Calculated properties

With DFT-LDA, we obtain for VZrS2Se2 (P3m1) (remark: doubtful: it includes the strain energy of another functional's geometry) a formation energy of -1.13 eV/atom.

Experiment gives RuTi (Pm-3m) a formation enthalpy of -154 kJ/mol, or -0.798 eV per atom (by calorimetry). With GGA-PBE, we obtain for B2 RuTi (Pm-3m) a formation energy of -0.75 eV/atom.

Calculations on Cu1 Ga1 In1 Na1 O4 (P3m1) with SevenNet-0 (machine-learned potential) yield a formation energy of -1.34 eV/atom.

With WC, we obtain for Ca1 Cd2 S3 (Cmmm) a formation energy of -0.85 eV/atom.

With MACE-MPA-0 (machine-learned potential), we obtain for WVSeTe3 (P3m1) (remark: doubtful: it includes the strain energy of another functional's geometry) a formation energy of -0.30 eV/atom.

With GGA-PBEsol, we obtain for As1 Br1 Cd2 (P-6m2) a formation energy of -0.23 eV/atom.

With GGA-PBE, we obtain for ordered Sr₀.₅Ca₀.₅O (Pnma) (remark: doubtful: it includes the strain energy of another functional's geometry) a formation energy of -2.75 eV/atom.

With GGA-PBEsol, we obtain for AlGaAs2 (Ima2) a formation energy of -0.37 eV/atom.

With GGA-PBEsol, we obtain for ordered Ge₀.₅Si₀.₅O₂ (P6₃mc) a formation energy of -2.22 eV/atom.

With PET-OMat-S (machine-learned potential), we obtain for C1 Hf1 Nb1 Si1 (R3m) a formation energy of -0.58 eV/atom.

With GGA-PBEsol, we obtain for ordered RuNiGe₀.₅Si₀.₅ (P-6m2) (remark: doubtful: it includes the strain energy of another functional's geometry) a formation energy of -0.31 eV/atom.

With PBEsol+D3(BJ), we obtain for GaAlNP (R3m) a formation energy of -0.59 eV/atom.

With GGA-PBE, we obtain for Pb4Ge5C (R3m) (remark: doubtful: it includes the strain energy of another functional's geometry) a formation energy of 0.59 eV/atom.

With GGA-PBEsol, we obtain for Au1 Na1 Te1 (P6₃/mmc) a formation energy of -0.46 eV/atom.

Calculations on Ba2 Hf3 O9 Sr1 (Cmmm) with GGA-PBEsol (remark: doubtful) yield a formation energy of -3.48 eV/atom.

With PBE+U, we obtain for Cr2 O7 Sr1 V1 (Pmmn) a formation energy of -2.33 eV/atom.

In the lab, NbC (Fm-3m) shows a formation enthalpy of -140.6 kJ/mol (face-centred cubic). With r²SCAN, we obtain for rock-salt NbC (Fm-3m) (remark: doubtful: it includes the strain energy of another functional's geometry) a formation energy of -0.70 eV/atom.

Calculations on Br1 Cl1 Cu1 In1 (Amm2) with TPSS (remark: doubtful: it includes the strain energy of another functional's geometry) yield a formation energy of -0.41 eV/atom.

Calculations on Bi1 O3 Ru1 (R3c) with DFT-LDA (remark: doubtful: it includes the strain energy of another functional's geometry) yield a formation energy of -1.29 eV/atom.

Calculations on Mo1 S2 Se2 Ti1 (P3m1) with DFT-LDA yield a formation energy of -1.04 eV/atom.

With GGA-PBEsol, we obtain for In1 Mn1 O3 (R3m) (remark: not the ground state) a formation energy of -1.67 eV/atom.

With GGA-PBE, we obtain for ordered Mg₀.₂₅Hg₀.₇₅Te (Cm) (remark: doubtful: it includes the strain energy of another functional's geometry) a formation energy of -0.35 eV/atom.

Calculations on C2 Ti1 W1 (P3m1) with PET-OMat-S (machine-learned potential) yield a formation energy of 0.04 eV/atom.

Calculations on Co1 Fe2 Ni2 Pt5 (P4mm) with DFT-LDA (remark: doubtful: it includes the strain energy of another functional's geometry) yield a formation energy of -0.07 eV/atom.